- Ag2MgTe2 [P-3m1]: HSE06 calculated least direct gap 1.40 eV
- Zr2IBr3 [Pm, No. 6]: HSE06 calculated least direct gap 0.81 eV
- Cs2NaTlAs2 [Ibam, No. 72]: PBE calculated least direct gap 0.46 eV
- Tl2LuYO4 [P3m1]: HSE06 calculated least direct gap 2.68 eV
- HfSiO4 [I41/amd]: r2SCAN0 calculated least direct gap 8.88 eV, density 7.04 g/cm³, energy above competing phases -44 meV/atom [measured: density = 7 g/cm³ (tetragonal, 298 K)]
- NbFeSb [F-43m]: HSE06 calculated least direct gap 2.12 eV
- LuSBr [R-3m, No. 166]: r2SCANh calculated least direct gap 4.16 eV, density 5.71 g/cm³, energy above competing phases 120 meV/atom [measured: LuSBr (FeOCl type, Pmmn): density = 5.67 g/cm³ (X-ray density)]
- Na2Ni3O6 [C2/m, No. 12]: HSE06 calculated least direct gap 2.19 eV, density 4.64 g/cm³
- Ra2CePaO6 [C2/m, No. 12]: HSE06 calculated least direct gap 2.99 eV
- defect chalcopyrite cadmium thioaluminate: HSE06 calculated least direct gap 4.07 eV [measured: band gap = 3.94 eV (single crystal, 85 K, transmittance and reflectance)]
- GdU2O5F [Imm2, No. 44]: HSE06 calculated least direct gap 2.68 eV, density 9.89 g/cm³
- K2SnAs2 [Ibam, No. 72]: r²SCAN calculated least direct gap 1.40 eV